First-principles data

| formula | space group | system | functional | remark | volume [Å^3/atom] | expt. |
|---|---|---|---|---|---|---|
| Sr3CaS2O2 | P4/mmm | - | HSE06 | - | 22 | - |
| tetragonal MgCdSn2P4 | I-4 | - | r2SCAN | - | 25 | - |
| rhombohedral lanthanum aluminium oxide | - | - | vdW-DF3-opt2 | - | 11 | volume 11.05 Å³/atom (diffraction) |
| monoclinic Ba2BiSbO6 | C2/m | +3% strain applied along the [100] axis | PET-OMat-S (machine-learned potential) | - | 16 | unstrained Ba2BiSbO6 (C2/m): volume 15.54 Å³/atom (diffraction) |
| monoclinic KBi2NbO6 | C2/m | - | r2SCAN+rVV10+SOC | - | 16 | - |
| GeSe | I4/mmm | at 2 GPa | r2SCAN+rVV10 | - | 22 | GeSe (Pnma) at ambient pressure: volume 22.57 Å³/atom (diffraction) |
| tetragonal SrFeMnSi2 | I-4m2 | - | SevenNet-0 (machine-learned potential) | - | 18 | - |
| Y3LuSb2Te2 | Cm | - | r2SCAN+D3(BJ)-ATM | - | 29 | - |
| MgZnO2 | R3m | at 5 GPa | LAK | - | 12 | - |
| rhombohedral BaLaTe2 | R-3m | biaxial ε_∥ = +2%, (0001) plane | LDA | - | 36 | - |
| OsB | P-6m2 | - | PBEsol | - | 10 | - |
| monoclinic KSnFI2 | P21/m | biaxial ε_∥ = -3%, (001) plane | HSE06+D3(BJ) | - | 29 | - |
| orthorhombic copper germanium sulphide | Imm2 | - | PET-OMat-S (machine-learned potential) | - | 19 | - |
| In2Al2PAs3 | R3m | - | PBEsol | - | 25 | - |
| TiHf2V | F-43m | - | PBEsol | - | 18 | - |
| orthorhombic RuWCN | Amm2 | - | PBEsol | - | 10 | - |
| K2CdHgSb2 | P-6m2 | - | PET-MAD-S 1.6 (machine-learned potential) | - | 34 | - |
| tetragonal CaMgSi2N4 | I-4 | - | r2SCAN+D4 | - | 11 | - |
| hexagonal CaNi | P63/mmc | - | HSE06 | - | 22 | - |
| zircon-type hafnium(IV) silicate | - | biaxial ε_∥ = -3%, (001) plane | PBEsol | - | 10 | unstrained HfSiO4 (I41/amd): volume 10.73 Å³/atom (diffraction) |
| tetragonal MgAg2ZrSe4 | I-42m | - | CAM-B3LYP | - | 28 | - |
| tetragonal Ga2AlPAs2 | I-4m2 | P = 0.5 GPa | GFN1-xTB (tight binding) | - | 22 | - |
| trigonal ordered WS0.75Se1.25 | P3m1 | biaxial ε_∥ = -2.4%, (0001) plane | GFN1-xTB (tight binding) | doubtful: it relaxed to a cell whose proportions differ from the given one's by over 8% | 17 | - |
| monoclinic Na2MgZrSe4 | P2/m | - | SevenNet-l3i5 (machine-learned potential) | - | 24 | - |
| LaTiGaGe2 | I-4m2 | - | PET-OMat-S (machine-learned potential) | - | 21 | - |
| rhombohedral HgZn3S3Te | R3m | +1.6% strain applied along the [1-100] axis | r2SCANh+SOC | - | 23 | - |
| Sr2SnO2SeS | Cm | -0.5% biaxial strain in the (100) plane | PET-OMAD-S (machine-learned potential) | - | 20 | - |
| trigonal SnPb2SSe2 | P-3m1 | - | MS1 | - | 28 | - |
| tetragonal TiPt2Ni | I-4m2 | - | PBEsol | - | 14 | - |
| trigonal KGeO6I | P312 | - | HSE06 | - | 15 | - |
| orthorhombic W3TiRh2 | Fmm2 | - | PBEsol | - | 15 | - |
| orthorhombic Ta3WCo2 | Fmm2 | biaxial ε_∥ = -1.5%, (001) plane | EAM (force field) | - | 15 | - |